## ScCuSnSe₂Te (Cmcm)
DFT-PBEsol results
DOS within ~0.4 eV of EF: 0.141 states/eV per atom

## PbCdBr₂I₂ (C2/m), 2D sheet, 3 layers
r2SCAN+rVV10 results
electron affinity: 3.7 eV

## wurtzite ZnTe (P63mc), P substituting for Zn, 1 in 18
r2SCAN+rVV10 results
calculated maximum gap around the Fermi energy: 0.719 eV
calculated highest occupied to lowest unoccupied eigenvalue gap: 0.719 eV
experimental value: ZnTe (P63mc): band gap = 2.3 eV (nanostructure, micro-photoluminescence of single nanowires at room temperature)

## PdHgRh₂O₆ (Cmmm), arsenic-on-oxygen substitution (As_O) (2-fold site), 1 in 18
DFT-PBEsol results
substitutional energy: 2.5 eV